## MoFeP [No. 62], +0.5% strain applied along the [001] axis
PET-OMAD-S (machine-learned potential) results
V/N: 11.8 Å^3/atom

## MgLu2In [No. 225]
vdW-DF-cx results
V/N: 24.0 Å^3/atom

## SnSiO4 [No. 65], +1.5% isotropic strain within the (010) plane
PET-MAD-S 1.6 (machine-learned potential) results
V/N: 10.1 Å^3/atom

## ScPd [Pm-3m]
DFT (PBEsol) results
V/N: 17.4 Å^3/atom
measured: volume = 17.69 Å³/atom (diffraction)

## cobalt triantimonide skutterudite, +1.5% strain applied along the [111] axis
DFT (PBE) results
V/N: 23.8 Å^3/atom
measured: unstrained CoSb3 (Im-3): volume = 23.05 Å³/atom (diffraction)

## MoIr [No. 164]
PET-OMAD-S (machine-learned potential) results
V/N: 14.7 Å^3/atom
measured: MoIr (Pmma): volume = 14.64 Å³/atom (diffraction)

## Mg2AsBr [No. 160], at 6 gigapascals
PET-OMat-S (machine-learned potential) results
V/N: 24.7 Å^3/atom

## ScMn4B3O10 [No. 8]
PBE+U results
V/N: 10.8 Å^3/atom